Computed values

compound & space group & system & expt. & method & remark & result \\
\hline
anatase TiO2 & - & (001) biaxial strain, ε = -2% & - & DFT-PBEsol & - & lattice strain Δd/d_0 of the (001) planes 3.330 % \\
Ru3V5 & #123 & - & - & DFT-HSE06 & - & calculated energy band gap 0.00 eV \\
AlRuTa & #38 & - & - & SCAN & - & mean atomic volume 15.1 A^3/atom \\
Ru2CuNiAl4 & P4mm & - & - & DFT-HSE06 & - & mean atomic volume 12.9 A^3/atom \\
ScRh4In3 & Pmmm & +3% uniaxial strain along [010], other dimensions held & - & DFT-r2SCAN & - & DOS near E_F (about ±0.2 eV) 0.304 states/eV per atom; elastic strain energy 10.51 meV per atom; σ (uniaxial, tension positive) 6.863 GPa \\
NbGaO4 & #12 & under uniaxial strain of +1.5% in the [100] direction & unstrained NbGaO4 (C2): volume 12.59 Å³/atom (diffraction) & DFT-PBEsol & - & mean atomic volume 12.5 A^3/atom \\
Cs2Se5 & #12 & - & - & DFT-r2SCAN & - & mean atomic volume 35.1 A^3/atom \\
Mg2Ge3 & #12 & - & - & DFT-r2SCAN & - & DOS near E_F (about ±0.2 eV) 0.383 states/eV per atom \\
La2ZrN2Se2 & I4/mmm & - & - & DFT-r2SCAN & - & mean atomic volume 20.3 A^3/atom \\
Pt2MnZr & #119 & UUD spin structure & - & DFT-r2SCAN & - & DOS near E_F (about ±0.4 eV) 0.449 states/eV per atom; spin polarization around the Fermi energy -6.53 %; maximum spin magnetic moment on a single atom 4.022 μ_B; energy relative to the ferromagnetically initialized state 79.21 meV per Mn atom \\
CuMo2Ti3 & #164 & - & - & DFT-r2SCAN & - & DOS near E_F (about ±0.2 eV) 0.850 states/eV per atom \\
Zn4RuMn & #71 & - & - & optB88-vdW & not the ground state & DOS near E_F (about ±0.2 eV) 0.383 states/eV per atom; spin polarization around the Fermi energy -12.71 %; maximum spin magnetic moment on a single atom 3.501 μ_B \\
Pd3Se4 & #227 & constrained to the Mn3Se4 lattice & - & DFT-r2SCAN & - & VRH Poisson's ratio 0.391; longitudinal wave velocity of the polycrystalline aggregate 3.747 km s⁻¹; transverse sound velocity v_t of the polycrystalline aggregate 1.588 km s⁻¹; Debye temperature from elastic wave velocities 190.6 K \\
CsGeBiI6 & #149 & - & - & DFT-HSE06 & - & conduction-band effective mass 0.61 mₑ \\
Co3Ge & #63 & spin-unpolarized & - & SOGGA11 & - & mean atomic volume 11.8 A^3/atom \\
C4H12Br6O4Ta2 & #2 & under 1 GPa pressure & - & TASK & - & calculated direct band gap 3.344 eV \\
K2NiF4-type Ca2SiO4 & #139 & under 8 GPa pressure & Ca2SiO4 (P21/c) at ambient pressure: volume 14.02 Å³/atom (298 K, diffraction) & DFT-PBEsol & - & mean atomic volume 10.1 A^3/atom \\
PuGe2 & #191 & - & - & rMS-RPBEl & not the ground state & net spin moment 1.86 μB per atom \\
Mo2WSe4Te2 & #156 & under uniaxial strain of +2.4% in the [11-20] direction & - & SOGGA & - & hole effective mass (harmonic mean over directions) 0.619 mₑ \\
Na2CsAs & #225 & - & - & DFT-PBEsol & without LO-TO splitting & highest phonon wavenumber at q = 0 (without LO–TO splitting) 136 cm^-1 \\
CdO & #225 & - & volume 12.95 Å³/atom (diffraction) & DFT-HSE06 & - & mean atomic volume 13.0 A^3/atom \\
Pt3NiCo2 & #156 & - & - & EAM (force field) & - & mean atomic volume 12.9 A^3/atom \\
In8Ir2CaSr & #25 & - & - & optB88-vdW & - & DOS near E_F (about ±0.4 eV) 0.292 states/eV per atom \\
GaPd6Zr & #38 & (001) biaxial strain, ε = +1% & - & DFT-PBEsol & - & mean atomic volume 15.2 A^3/atom \\
Ga5Mn2 & #127 & (110) in-plane biaxial strain of +3.6%, no out-of-plane cell relaxation & unstrained Ga5Mn2 (P4/mbm): ordered moment 1.777 μB (for Mn, neutron diffraction) & DFT-HSE06 & - & DOS near E_F (about ±0.4 eV) 0.338 states/eV per atom; spin polarization around the Fermi energy -9.99 %; maximum spin magnetic moment on a single atom 3.846 μ_B \\
δ-Ni3Ta & - & under uniaxial strain of +1% in the [100] direction & Ni3Ta (Pmmn): a = 4.25, b = 5.114, c = 4.542 Å (diffraction, on the paper's own axes) & DFT-r2SCAN & - & lattice parameter a 4.253 angstrom; cell length b 5.054 angstrom; c 4.493 angstrom; volumetric mass density 12.28 g/cc; average nearest-neighbour interatomic distance 2.500 angstrom; smallest first-neighbour distance of nickel 2.490 angstrom \\
CrB-type YGe & - & - & - & optB88-vdW & - & DOS near E_F (about ±0.2 eV) 0.533 states/eV per atom; average Fermi velocity 4.525 10⁵ m/s \\
NiAs-type AlAs & - & under uniaxial strain of +1% in the [0001] direction & - & LDA+SOC & - & DOS near E_F (about ±0.2 eV) 0.215 states/eV per atom; average Fermi velocity 6.380 10⁵ m/s \\
SnCu2STe2 & #156 & - & - & DFT-PBEsol & - & ΔH_f -0.10 eV atom⁻¹ \\
PdCuCo10 & #8 & - & - & EAM (force field) & - & bulk modulus B 178 GPa \\
Ge2SeTe & - & sheet, -0.75% biaxial strain in its plane & - & N12-SX & doubtful: it relaxed to a cell whose proportions differ from the given one's by over 8% & VBM depth below vacuum 4.22 eV \\
BiGd2O2 & #139 & - & - & PBEsol+U & - & DOS near E_F (about ±0.2 eV) 0.125 states/eV per atom; spin polarization around the Fermi energy -0.80 %; maximum spin magnetic moment on a single atom 6.856 μ_B \\